Computed values

With HSE06, we obtain for RaLu2O4 (space group Cmcm) a calculated least direct gap of 4.47 eV and a density of 9.75 g/cm³.
With HSE06, we obtain for vacancy-ordered double perovskite Cs2ZrBr6 (space group Fm-3m) a calculated least direct gap of 3.88 eV. Experimentally, Cs2ZrBr6 (Fm-3m) has an optical gap of 3.76 eV (nanostructure, UV-visible absorption onset).